Compound; Symmetry; System; Method; Remark; Result; lab value
RbMgScCl6; P312, trigonal; -; PET-OMAD-S (machine-learned potential); -; incompressibility 18 GPa; -
CsAu3Se2; P-3m1, trigonal; -; PBEsol; -; V/N 29.6 Å3/atom; volume = 29.64 Å³/atom (diffraction)
FeGaGe; F-43m; -; SevenNet-l3i5 (machine-learned potential); -; V/N 15.3 Å3/atom; -
Ga3AlPBi3; Pmm2, orthorhombic; -; HSE06; -; "modulus of rigidity (Hill average) 30.11 GPa; Young's modulus (Voigt–Reuss–Hill average) 75.52 GPa; Voigt-Reuss-Hill Poisson ratio ν_VRH 0.254; longitudinal acoustic velocity (polycrystalline average) 3.758 km s⁻¹; speed of sound (shear waves, polycrystal) 2.158 km s⁻¹; Debye temperature derived from elastic moduli 233.1 K"; -
BaCaNi; P2_1/m, monoclinic; -; r2SCAN; without LO-TO splitting; highest Γ-point phonon frequency 178 cm-1; -
HfZrSnN; P-6m2, hexagonal; -; r2SCAN; -; "a 3.280 angstrom; cell parameter along the c axis 14.58 angstrom; calculated density 9.839 g/cm^3; mean nearest-neighbour distance 2.456 angstrom"; -
WMoS3Se; P3m1; at 4 GPa; r2SCAN+rVV10; -; V/N 17.5 Å3/atom; -
ordered Na0.5Li1.5BeTe1.5S0.5; Cm, monoclinic; -; HSE06; -; "S–neighbour distance averaged over the 2 closest atoms 2.070 angstrom; Te–neighbour distance averaged over the 2 closest atoms 2.496 angstrom"; -